Computed values

| compound | symmetry | method | remark | highest phonon wavenumber at q = 0 (without LO–TO splitting) [cm-1] | measured |
|---|---|---|---|---|---|
| layered lithium cobalt oxide | #166 | revPBE | without LO-TO splitting | 559 | highest zone-centre phonon = 595 cm⁻¹ (rhombohedral layered, Raman spectroscopy) |
| double perovskite cesium sodium iron chloride | #225 | vdW-DF-cx | without LO-TO splitting | 284 | highest zone-centre phonon = 299.7 cm⁻¹ (single crystal, 110 K, polarised Raman scattering) |
| FeSb2O4 | #135 | BLYP | without LO-TO splitting | 648 | highest zone-centre phonon = 709 cm⁻¹ (polarised Raman) |
| zircon-type ScPO4 | I41/amd | RPBE | without LO-TO splitting | 1013 | - |
| B1 rubidium iodide | - | revPBE | without LO-TO splitting | 53 | RbI (Fm-3m): highest zone-centre phonon = 76 cm⁻¹ (film, far-infrared transmission) |
| K2SO4 | Pnma | r2SCAN+D3 | without LO-TO splitting | 1171 | highest zone-centre phonon = 1146 cm⁻¹ (powder, Raman) |
| BiTeI | P3m1 | PBEsol | without LO-TO splitting | 150 | highest zone-centre phonon = 150 cm⁻¹ (trigonal layered ambient-pressure phase, single crystal, polarised Raman spectroscopy) |
| tetragonal Na3SbS4 | P-421c | optB88-vdW | without LO-TO splitting | 368 | - |
| olivine lithium nickel phosphate | - | LDA | without LO-TO splitting | 1097 | - |
| stibnite antimony trisulfide | - | HSE06 | without LO-TO splitting | 360 | - |
| cubic strontium titanate | - | HSE06 | without LO-TO splitting | 536 | highest zone-centre phonon = 544 cm⁻¹ (cubic perovskite, single crystal, 300 K, infrared ellipsometry) |
| 1T-platinum disulfide | - | vdW-DF-cx | without LO-TO splitting | 330 | PtS2 (P-3m1): highest zone-centre phonon = 343 cm⁻¹ (film, Raman) |
| PbF2 | Fm-3m | LDA | without LO-TO splitting | 260 | highest zone-centre phonon = 257 cm⁻¹ (300 K, Raman scattering) |
| AlB2-type MgB2 | P6/mmm | BLYP | without LO-TO splitting | 681 | - |
| B2 thallium bromide | - | OFR2 | without LO-TO splitting | 38 | zone-centre TO phonon = 43 cm⁻¹ (infrared reflectivity oscillator fit) |
| spinel zinc cobaltite | - | LDA | without LO-TO splitting | 720 | ZnCo2O4 (Fd-3m): highest zone-centre phonon = 717.8 cm⁻¹ (film, resonance Raman) |
| rock-salt SrO | Fm-3m | r2SCANh | without LO-TO splitting | 218 | highest zone-centre phonon = 227 cm⁻¹ (infrared dielectric response) |
| aluminum arsenide (AlAs) | - | PET-MAD, harmonic, on a structure that the potential relaxed and DFT didn't | without LO-TO splitting | 353 | highest zone-centre phonon = 363 cm⁻¹ (zinc blende, Raman) |
| AlTi2C MAX phase | #194 | PET-OMAD, harmonic, on a structure that the potential relaxed and DFT didn't | without LO-TO splitting | 660 | - |
| ruthenium dioxide (RuO2) | #136 | BEEF-vdW | without LO-TO splitting | 660 | highest zone-centre phonon = 716 cm⁻¹ (rutile, single crystal, B2g, highest of Raman-active modes only, Raman scattering) |
| stannite CZTSe | - | r2SCAN, harmonic | without LO-TO splitting | 228 | Cu2ZnSnSe4 (I-4): highest zone-centre phonon = 236 cm⁻¹ (powder, Raman) |
| monoclinic gallium telluride | #12 | r2SCAN+D3 | without LO-TO splitting | 286 | highest zone-centre phonon = 284 cm⁻¹ (Raman scattering) |
| NaCl-type lithium bromide | - | BEEF-vdW | without LO-TO splitting | 141 | LiBr (Fm-3m): highest zone-centre phonon = 170 cm⁻¹ (film, far-infrared transmission) |
| monoclinic potassium hexafluoroyttrate | - | PBE0 | without LO-TO splitting | 460 | - |
| zinc-blende manganese sulfide | - | revPBE+D3 | D3 may have made this false; without LO-TO splitting | 320 | MnS (rock salt, Fm-3m): highest zone-centre phonon = 185 cm⁻¹ (infrared reflectance) |
| zinc-blende silicon carbide | - | r2SCAN+D4 | without LO-TO splitting | 805 | highest zone-centre phonon = 797.5 cm⁻¹ (3C (zinc blende), 292 K, FTIR reflectance) |
| 1T-titanium diselenide | #164 | optB86b-vdW | without LO-TO splitting | 297 | - |
| Ti3GeC2 | #194 | B3LYP | without LO-TO splitting | 675 | highest zone-centre phonon = 664 cm⁻¹ (highest Raman-active mode, A1g, Raman spectroscopy) |
| K2CrO4 | Pnma | BEEF-vdW | without LO-TO splitting | 921 | - |
| wurtzite AlN | P63mc | vdW-DF2 | without LO-TO splitting | 707 | AlN (F-43m): highest zone-centre phonon = 646 cm⁻¹ (film, infrared spectroscopic ellipsometry) |
| silver tungstate (Ag2WO4) | #34 | LDA | without LO-TO splitting | 880 | Ag2WO4 (Fd-3m): highest zone-centre phonon = 912 cm⁻¹ (powder, micro-Raman) |
| alpha′-gallium(III) sulfide | #9 | optB86b-vdW | without LO-TO splitting | 384 | highest zone-centre phonon = 407 cm⁻¹ (powder, Raman scattering) |